Task: estimate the Boltzmann equation in r²SCAN result for LaB₃O₆ (lanthanum metaborate) (P2₁/c).
Answer: proportion of κL due to wave-like phonon tunnelling at room temperature (Boltzmann equation, r2SCAN) 10.24 %, max-to-min anisotropy ratio of the phonon thermal conductivity at room temperature from r²SCAN BTE calculations 1.04, minimum principal component of κph(300 K) from the BTE at the r²SCAN level 5.76 W/m-K, mode-averaged phonon linewidth normalized by frequency at room temperature with the r2SCAN meta-GGA 1.3 % and directionally averaged lattice thermal conductivity κL at room temperature from the r2SCAN phonon BTE 5.89 W/m-K

Q: What does Boltzmann equation in r²SCAN give for Ga1 La3 O6 (Cmc2₁)?
A: The proportion of κL due to wave-like phonon tunnelling at room temperature (Boltzmann equation, r2SCAN) is 11.48 %, the max-to-min anisotropy ratio of the phonon thermal conductivity at room temperature from r²SCAN BTE calculations is 1.65, the minimum principal component of κph(300 K) from the BTE at the r²SCAN level is 2.54 W/m-K, the mean relative phonon linewidth at room temperature (BTE, r2SCAN) is 2.58 % and the r2SCAN direction-averaged lattice thermal conductivity κL at room temperature is 3.2 W/m-K.

Task: estimate the Boltzmann equation in r²SCAN result for MgCo₂O₄ (magnesium cobaltite) (Pnma).
Answer: proportion of κL due to wave-like phonon tunnelling at room temperature (Boltzmann equation, r2SCAN) 4.54 %, max-to-min anisotropy ratio of the phonon thermal conductivity at room temperature from r²SCAN BTE calculations 3.97, minimum principal component of κph(300 K) from the BTE at the r²SCAN level 6.62 W/m-K, mean relative phonon linewidth at room temperature (BTE, r2SCAN) 1.17 % and directionally averaged lattice thermal conductivity κL at room temperature from the r2SCAN phonon BTE 14.21 W/m-K

Task: estimate the Boltzmann equation in r²SCAN result for As1 Pt6 S11 (P2/m).
Answer: proportion of κL due to wave-like phonon tunnelling at room temperature (Boltzmann equation, r2SCAN) 0.93 % and mode-averaged phonon linewidth normalized by frequency at room temperature with the r2SCAN meta-GGA 0.3 %

Task: estimate the Boltzmann equation in r²SCAN+rVV10 result for Ag2 In2 S1 Te3 (C2).
Answer: proportion of κL due to wave-like phonon tunnelling at room temperature (Boltzmann equation, r2SCAN) 10.36 %, max-to-min anisotropy ratio of the phonon thermal conductivity at room temperature from r²SCAN BTE calculations 1.30, minimum principal component of κph(300 K) from the BTE at the r²SCAN level 0.72 W/m-K, mean relative phonon linewidth at room temperature (BTE, r2SCAN) 5.68 % and directionally averaged lattice thermal conductivity κL at room temperature from the r2SCAN phonon BTE 0.85 W/m-K

Q: What does Boltzmann equation in r²SCAN+rVV10 give for Bi2SeS2 (Pnma)?
A: The proportion of κL due to wave-like phonon tunnelling at room temperature (Boltzmann equation, r2SCAN) is 14.90 %, the mean relative phonon linewidth at room temperature (BTE, r2SCAN) is 3.82 % and the directionally averaged lattice thermal conductivity κL at room temperature from the r2SCAN phonon BTE is 1.23 W/m-K.
As measured, it has a thermal conductivity of 0.72 W/(m K) (polycrystal, 98% dense, 295 K, less the electrons' part, laser flash).

Q: What does Boltzmann equation in r²SCAN give for Ag2 O2 Zn1 (C2/c)?
A: The proportion of κL due to wave-like phonon tunnelling at room temperature (Boltzmann equation, r2SCAN) is 7.00 %, the max-to-min anisotropy ratio of the phonon thermal conductivity at room temperature from r²SCAN BTE calculations is 3.07, the minimum principal component of κph(300 K) from the BTE at the r²SCAN level is 1.56 W/m-K, the mean relative phonon linewidth at room temperature (BTE, r2SCAN) is 2.60 % and the directionally averaged lattice thermal conductivity κL at room temperature from the r2SCAN phonon BTE is 2.94 W/m-K.

Q: What does Boltzmann equation in r²SCAN give for Sr₂SiO₄ (strontium orthosilicate) (Pnma)?
A: The proportion of κL due to wave-like phonon tunnelling at room temperature (Boltzmann equation, r2SCAN) is 7.00 %, the max-to-min anisotropy ratio of the phonon thermal conductivity at room temperature from r²SCAN BTE calculations is 1.46, the minimum principal component of κph(300 K) from the BTE at the r²SCAN level is 3.01 W/m-K, the mode-averaged phonon linewidth normalized by frequency at room temperature with the r2SCAN meta-GGA is 1.9 % and the r2SCAN direction-averaged lattice thermal conductivity κL at room temperature is 3.88 W/m-K.

Task: estimate the Boltzmann equation in r²SCAN+rVV10 result for Hg1 Mg1 P4 Sn2 (I4̄).
Answer: proportion of κL due to wave-like phonon tunnelling at room temperature (Boltzmann equation, r2SCAN) 1.34 %, max-to-min anisotropy ratio of the phonon thermal conductivity at room temperature from r²SCAN BTE calculations 1.25, minimum principal component of κph(300 K) from the BTE at the r²SCAN level 3.84 W/m-K, mean relative phonon linewidth at room temperature (dispersion-corrected r2SCAN) 0.9 % and directionally averaged lattice thermal conductivity κL at room temperature from the r2SCAN phonon BTE 4.48 W/m-K

Q: What does Boltzmann equation in r²SCAN give for Co4 S3 Sn6 Te3 (R3)?
A: The proportion of κL due to wave-like phonon tunnelling at room temperature (Boltzmann equation, r2SCAN) is 6.90 %, the max-to-min anisotropy ratio of the phonon thermal conductivity at room temperature from r²SCAN BTE calculations is 1.25, the minimum principal component of κph(300 K) from the BTE at the r²SCAN level is 2.29 W/m-K, the mode-averaged phonon linewidth normalized by frequency at room temperature with the r2SCAN meta-GGA is 1.0 % and the r2SCAN direction-averaged lattice thermal conductivity κL at room temperature is 2.48 W/m-K.

Task: estimate the Boltzmann equation in r²SCAN result for As16 Hg3 Mg1 (P2₁).
Answer: proportion of κL due to wave-like phonon tunnelling at room temperature (Boltzmann equation, r2SCAN) 25.67 %, mean relative phonon linewidth at room temperature (BTE, r2SCAN) 2.34 % and directionally averaged lattice thermal conductivity κL at room temperature from the r2SCAN phonon BTE 0.47 W/m-K

Q: What does Boltzmann equation in r²SCAN give for Mg1 Nd2 O6 Sn1 (P2₁/c)?
A: The proportion of κL due to wave-like phonon tunnelling at room temperature (Boltzmann equation, r2SCAN) is 7.00 %, the max-to-min anisotropy ratio of the phonon thermal conductivity at room temperature from r²SCAN BTE calculations is 1.17, the minimum principal component of κph(300 K) from the BTE at the r²SCAN level is 4.62 W/m-K, the mean relative phonon linewidth at room temperature (BTE, r2SCAN) is 2.30 % and the r2SCAN direction-averaged lattice thermal conductivity κL at room temperature is 5.12 W/m-K.

Task: estimate the Boltzmann equation in r²SCAN result for O8 Sr3 Ta2 (C2/c).
Answer: proportion of κL due to wave-like phonon tunnelling at room temperature (Boltzmann equation, r2SCAN) 10.00 %, max-to-min anisotropy ratio of the phonon thermal conductivity at room temperature from r²SCAN BTE calculations 1.24, minimum principal component of κph(300 K) from the BTE at the r²SCAN level 3.59 W/m-K, mean relative phonon linewidth at room temperature (BTE, r2SCAN) 2.50 % and r2SCAN direction-averaged lattice thermal conductivity κL at room temperature 4 W/m-K

Q: What does Boltzmann equation in r²SCAN give for Ni1 Sn1 Th1 (P6₃mc)?
A: The proportion of κL due to wave-like phonon tunnelling at room temperature (Boltzmann equation, r2SCAN) is 14.82 %, the max-to-min anisotropy ratio of the phonon thermal conductivity at room temperature from r²SCAN BTE calculations is 1.08, the minimum principal component of κph(300 K) from the BTE at the r²SCAN level is 2.24 W/m-K, the mean relative phonon linewidth at room temperature (BTE, r2SCAN) is 1.38 % and the r2SCAN direction-averaged lattice thermal conductivity κL at room temperature is 2.35 W/m-K.

Q: What does Boltzmann equation in r²SCAN give for Ca1 Dy2 N6 Ta2 W1 (C222₁)?
A: The proportion of κL due to wave-like phonon tunnelling at room temperature (Boltzmann equation, r2SCAN) is 0.78 %, the max-to-min anisotropy ratio of the phonon thermal conductivity at room temperature from r²SCAN BTE calculations is 1.37, the minimum principal component of κph(300 K) from the BTE at the r²SCAN level is 21.84 W/m-K, the mean relative phonon linewidth at room temperature (BTE, r2SCAN) is 0.37 % and the r2SCAN direction-averaged lattice thermal conductivity κL at room temperature is 26.7 W/m-K.

Task: estimate the Boltzmann equation in r²SCAN result for Pt1 Se1 (P4₂/mmc).
Answer: proportion of κL due to wave-like phonon tunnelling at room temperature (Boltzmann equation, r2SCAN) 0.20 %, max-to-min anisotropy ratio of the phonon thermal conductivity at room temperature from r²SCAN BTE calculations 1.15, minimum principal component of κph(300 K) from the BTE at the r²SCAN level 34.49 W/m-K, mode-averaged phonon linewidth normalized by frequency at room temperature with the r2SCAN meta-GGA 0.3 % and directionally averaged lattice thermal conductivity κL at room temperature from the r2SCAN phonon BTE 37.91 W/m-K